Computed values

LiSrZnF6 [P312], +1.5% biaxial strain in the (0001) plane, other dimensions held
functional: DFT (PBEsol)
lowest Γ-point phonon frequency excluding acoustic modes (imaginary reported as negative): 85.03 cm⁻¹

tetragonal Mg2HfZrAu4 [No. 123], on the lattice of Mg2HfZrRh4
functional: r2SCAN meta-GGA
nearest-neighbor distance averaged over all atoms: 2.743 Å
mean Au-site bond distance (CN = 8): 2.749 Å

rhombohedral SbP3 [No. 155], on the lattice of AsP3
functional: TASK
density of electronic states g(E) within roughly 0.2 eV on either side of the Fermi level: 0.356 states/eV per atom
average Fermi velocity: 4.467 10⁵ m/s

monoclinic PtNiAl2 [No. 8]
functional: MACE-MPA-0 (machine-learned potential)
G_H: 52.47 GPa
Hill Young's modulus E_H: 142.1 GPa
polycrystalline Poisson's ratio ν (Hill average): 0.353
longitudinal wave speed c_L in a polycrystal: 4.985 km/s
isotropic aggregate V_S: 2.373 km/s
Debye characteristic temperature from elastic data: 332.0 K

tetragonal Ni2C [No. 140]
functional: PET-OMat-S (machine-learned potential)
remark: without LO-TO splitting
maximum zone-center phonon frequency (no LO-TO splitting): 340 cm⁻¹

GaIn2B2As5 [Cm]
functional: HSE06 hybrid DFT
theoretical energy band gap: 0.81 eV

KAuSe2 [P4/mbm], -3% biaxial strain in the (100) plane
functional: BEEF-vdW
V/N: 28.7 Å³/atom
measured: unstrained KAuSe2 (P4/mbm): volume 27.16 Å³/atom (diffraction)

monoclinic SrSn2Br5Cl [No. 8]
functional: AM05
remark: doubtful: it includes the strain energy of another functional's geometry
E_f: -1.28 eV/atom

YScInN3 [I4mm]
functional: WC
remark: doubtful: it includes the strain energy of another functional's geometry
E_f: -1.19 eV/atom

Ba2LaSbO6 [C2/m]
functional: DFT (PBEsol)
Debye characteristic temperature from elastic data: 330.1 K

MnAgZnIn [P4mm], -2.25% uniaxial strain along [110]
functional: HSE06 hybrid DFT
remark: doubtful: it relaxed to a cell whose proportions differ from the given one's by over 8%
theoretical energy band gap: 0.00 eV

monoclinic Cu2InAlO4 [No. 12]
functional: r2SCAN meta-GGA
lattice parameter along the a axis: 11.52 Å
lattice constant b: 3.053 Å
length of lattice vector c: 5.414 Å
ρ_calc: 5.865 g/cc
nearest-neighbor distance averaged over all atoms: 1.888 Å
lattice angle β of the conventional cell: 98.21 deg

Fe4Pt5 [I4/mmm]
functional: mBEEF
E_f: -0.31 eV/atom

orthorhombic Mo3Al5 [No. 65]
functional: GAM
E_f: -0.17 eV/atom

tetragonal TiCoSi [No. 129]
functional: BEEF-vdW
lowest Γ-point phonon frequency excluding acoustic modes (imaginary reported as negative): 163.6 cm⁻¹

AgPt [P4/mmm], 1 + 1 superlattice
functional: EAM (force field)
V/N: 15.3 Å³/atom

tetragonal YNi2In4 [No. 139]
functional: AM05
density of electronic states g(E) within roughly 0.2 eV on either side of the Fermi level: 0.637 states/eV per atom

wurtzite AlN, -0.5% uniaxial strain along [0001]
functional: MEAM (force field)
V/N: 10.4 Å³/atom
measured: unstrained AlN (P63mc): volume 10.43 Å³/atom (diffraction)

MoPt2-type VPt2, -1.5% biaxial strain in the (010) plane
functional: PET-OMAD-S (machine-learned potential)
lowest Γ-point phonon frequency excluding acoustic modes (imaginary reported as negative): 110.5 cm⁻¹

rhombohedral Ag5Sn [No. 155]
functional: DFT (PBEsol)
bulk resistivity at room temperature: 9.0 micro-ohm cm

tetragonal MgCuAgSiSe4 [No. 82]
functional: BEEF-vdW
E_f: -0.51 eV/atom

monoclinic SrCa3Au4As4 [No. 12]
functional: HSE06 hybrid DFT
theoretical energy band gap: 0.00 eV

monoclinic Rb2Au6Se3S [No. 8]
functional: optPBE-vdW
V/N: 29.9 Å³/atom

GaN [P42/mnm]
functional: r2SCAN meta-GGA
total energy per atom referenced to the wurtzite (B4) structure: 56.52 meV atom⁻¹

LaTi2Si4 [I4/mmm], on the lattice of LaTi2Ga4
functional: HISS
theoretical energy band gap: 0.00 eV

tetragonal NbSiP [No. 129]
functional: HSE06 hybrid DFT
theoretical energy band gap: 0.00 eV

2H-SnS2 [No. 164], at 4.5 GPa
functional: r2SCAN+D3(BJ)
remark: without LO-TO splitting
maximum zone-center phonon frequency (no LO-TO splitting): 352 cm⁻¹
measured: SnS2 (P-3m1) at ambient pressure: highest zone-centre phonon 339 cm⁻¹ (single crystal, room-temperature far-infrared reflectivity)

tetragonal Cu2Co2PtNi [No. 123]
functional: HSE06 hybrid DFT
V/N: 13.0 Å³/atom

tetragonal MoCrN [No. 129]
functional: HSE06 hybrid DFT
elastic stiffness constant C33: 613.9 GPa
elastic stiffness constant C44: 82.02 GPa
polycrystalline Poisson's ratio ν (Hill average): 0.305
longitudinal wave speed c_L in a polycrystal: 7.937 km/s
isotropic aggregate V_S: 4.205 km/s
Debye characteristic temperature from elastic data: 642.5 K

rhombohedral BaCu2Al [No. 166], +0.75% uniaxial strain along [0001]
functional: DFT (PBEsol)
remark: without LO-TO splitting
maximum zone-center phonon frequency (no LO-TO splitting): 323 cm⁻¹

monoclinic MgPb2HgTe4 [No. 6]
functional: PET-OMat-S (machine-learned potential)
G_H: 7.33 GPa
Hill Young's modulus E_H: 19.93 GPa
polycrystalline Poisson's ratio ν (Hill average): 0.360
longitudinal wave speed c_L in a polycrystal: 2.292 km/s
isotropic aggregate V_S: 1.073 km/s
Debye characteristic temperature from elastic data: 107.4 K

orthorhombic WRuAg2 [No. 40]
functional: r2SCAN+D3(BJ)-ATM
density of electronic states g(E) within roughly 0.2 eV on either side of the Fermi level: 0.507 states/eV per atom